First-principles data

compound; symmetry; functional; volume per atom [Å³/atom]; experiment
HfZr2Pd4Sb4; #6; DFT-r2SCAN; 21; -
Ca3Cu2; #127; DFT-r2SCAN; 26; -
Ni9Pd2Pt; #123; DFT-r2SCAN; 12; -
TlBiCu2Cl6; #148; r2SCAN+rVV10; 28; -
ScRuIrAl; F-43m; DFT-r2SCAN; 15; -
Cr5Sb4; #87; DFT-r2SCAN; 21; -
Sr2TbCu2GaO7; Ima2; r2SCAN+U; 13; -
Y3NiGa2; #62; DFT-r2SCAN; 23; -
CrO(SO4); #62; r2SCAN+U; 11; -
K2Ni(CO3)2·4H2O; #14; r2SCAN+U+rVV10; 10; volume 10.17 Å³/atom (293 K, diffraction)
Rh2IrGa8; C2/m; DFT-r2SCAN; 16; -
Pd8SnGe2; #71; DFT-r2SCAN; 16; -